Computed values

* SiSn (001) (Pmma, no. 51), 12.1 Å film, hydrogen-capped: GGA-PBEsol ionization potential 4.37 eV
* CrAuO2 (11-20) (R-3m, no. 166), 7.6 Å film: vdW-DF-C09 ionization potential 4.50 eV
* diamond-cubic Ge (001), 18.7 Å film, hydrogen-capped: GGA-PBEsol ionization potential 4.42 eV
* Ga2Al3P2As3 (Imm2), (100) surface, 8.0 Å film: HSE06+D3(BJ) ionization potential 5.82 eV
* LuN (Fm-3m), (001) surface, 11.7 Å film: GGA-PBEsol ionization potential 3.36 eV
* V2CuO6 (100) (P-1, no. 2), 6.9 Å film: GGA-PBEsol ionization potential 6.70 eV
* 2H-Si (10-10), 10.0 Å film, hydrogen-capped: GGA-PBE ionization potential 4.50 eV
* ZrTiO4 (P21), (100) surface, 4.8 Å film: GGA-PBE ionization potential 7.07 eV
* BiKS2 (11-20) (R-3m, no. 166), 10.2 Å film: LDA ionization potential 4.58 eV
* Al2Ga3P5 (11-20) (R3m, no. 160), 5.8 Å film: GGA-PBEsol ionization potential 5.52 eV
* wurtzite BN (10-10), 8.9 Å film: LDA ionization potential 6.68 eV
* PbCl2 (110) (Fm-3m, no. 225), 12.2 Å film: r²SCAN ionization potential 6.81 eV
* GaS (P-6m2, no. 187), atomically thin sheet, 1 layer: LDA ionization potential 6.26 eV [measured: GaS (P63/mmc): ionisation energy = 6.5 eV (ultraviolet photoemission in ultrahigh vacuum)]
* SnGeO4 (100) (Cmmm, no. 65), 9.7 Å film: GGA-PBEsol ionization potential 7.77 eV
* GaScAlN3 (110) (I4mm, no. 107), 4.3 Å film: GGA-PBEsol ionization potential 4.17 eV
* HfSiO4 (010) (Cmmm, no. 65), 9.8 Å film: LDA ionization potential 7.09 eV